Crystal; Space group; Case; Method; Heat of formation [eV per atom]; expt.
Al2Be3Ni; P63/mmc; -; DFT (r2SCAN); -0.3; -
ReZr8; R-3; -; DFT (r2SCAN); -0.1; -
CuGaSi2As4; I-4; -; r²SCAN+rVV10; -0.2; -
Mg2GeTe4; Pnma; -; DFT (r2SCAN); -0.6; -
Zn2Pt4TiHf; P4/mmm; -; DFT-PBEsol; -0.9; -
Cd2BiBF4; I-4; -; hybrid DFT (HSE06); -2.0; -
RuMoGe; F-43m; -; DFT (r2SCAN); -0.2; -
Fe3Hf; P63/mmc; -; DFT (r2SCAN); -0.2; -
strontium disilicide; P-3m1; -; DFT (r2SCAN); -0.4; SrSi2 (I41/amd): formation enthalpy = -120.9 kJ/mol (298 K, Knudsen effusion mass spectrometry and weight loss)
NO4SF; R3m; -; rev-vdW-DF2; -0.9; -
BiMgLi2; Fm-3m; -; r²SCAN+rVV10; -0.4; -
BiTlO2; R3m; -; rev-vdW-DF2; -1.0; -
Ni18Sc6Ge11; Immm; -; DFT (r2SCAN); -0.6; -
Cs6Ni5O11; P-1; -; r²SCAN+U; -1.2; -
Ni3CoH6; R3; non-spin-polarized; DFT (r2SCAN); 0.1; -
MgGe3Te4; R-3m; -; r²SCAN+rVV10; -0.2; -
Ga2NiDy2Sr4O11; C2/m; -; DFT (r2SCAN); -2.8; -
Sr3MoO6; P21/c; -; DFT (r2SCAN); -2.9; -
CdBa2SbO6; Fm-3m; -; DFT (r2SCAN); -2.1; -
Au3Hg; P63/mmc; -; DFT (r2SCAN); 0.0; Au3Hg (phase not stated): formation enthalpy = -0.0065 eV/atom
NiMgO2; R-3m; -; r²SCAN+U; -2.1; -
Ni4Co; I4/m; -; DFT (r2SCAN); 0.0; -
La3CBr6; P-1; -; DFT (r2SCAN); -2.0; -
Mn3WB4; Amm2; -; DFT (r2SCAN); -0.4; -
TiHfSc2N4; R-3m; -; DFT-PBEsol; -2.0; -
In4SeS3; R3m; -; r²SCAN+rVV10; -0.7; -
Co2Y3B2N3; I4/mmm; -; DFT (r2SCAN); -1.3; -
Cd2MgGeTe2Se2; R3m; -; r²SCAN+rVV10; -0.7; -
KNiF5; P212121; -; DFT (r2SCAN); -2.2; -
SnGa2; I41/amd; -; DFT (r2SCAN); 0.2; -
Nb4C3Cl2; P-3m1; -; vdW-DF3-opt2; -0.9; -
Cu4Mg2PmGe4; I4/mmm; -; DFT (r2SCAN); -0.4; -